Simulation summary

When La₃In (P6₃/mmc) is calculated with DFT-PBE, the density of states within about 0.2 eV of the Fermi level is 1.297 states/eV per atom.
When ordered Cd₀.₆Zn₀.₄S (R3m) is calculated with DFT-PBE, the hole mass (harmonic mean over directions) is 0.376 m_e.
We ran DFT-PBE on CdHgSTe (P4/mmm) (using the GeHgSTe cell parameters) (remark: doubtful) and found that its mean Fermi velocity is 7.475 10⁵ m/s.
We ran PET-OMat-S+D3(BJ) (machine-learned potential) on Y₂ScInN₄ (R3m) and found that its volume is 13.1 Å³ per atom.
When W₂Al (P4₂/mnm) (-0.5% (110) biaxial strain) is calculated with DFT-PBE, the strain normal to the (110) plane is 0.358 %.
When MoB₂ (P6₃/mmc) (+1.5% strain applied along the [11̄00] axis) is calculated with PET-MAD-S 1.6 (machine-learned potential), the volume is 9.2 Å³ per atom. Experimentally, unstrained MoB2 (P6/mmm) has a volume of 8.14 Å³/atom (diffraction).
We ran hybrid DFT (HSE06) on WMoS₂Se₂ (P3m1) (-3% (0001) biaxial strain) and found that its calculated band gap is 1.28 eV. As measured, WMoS2Se2 (alloy, P63/mmc) has an optical gap of 1.74 eV (nanostructure, UV-Vis absorbance).
When Cs4NiAs2Cl12 (R-3m) is calculated with DFT-PBEsol, the volume is 27.6 Å³ per atom.
We ran DFT-PBEsol on Zn₂GaAl₃O₈ (Cm) and found that its volume is 10.1 Å³ per atom.
When ScGa₂AlO₆ (R3) ((0001) in-plane biaxial strain of -2.25%, no out-of-plane cell relaxation) is calculated with MS2, the hole mass (harmonic mean over directions) is 2.007 m_e.
We ran DFT (r2SCAN) on Mg5Zn3S4Se4 (Cm) and found that its mean distance from the Mg site to its 4 nearest neighbours is 2.490 Å.
When NaCl-type LaAs (+1% strain applied along the [110] axis) is calculated with DFT-PBEsol, the lowest optical phonon at the zone centre (negative if imaginary) is 124.9 cm⁻¹.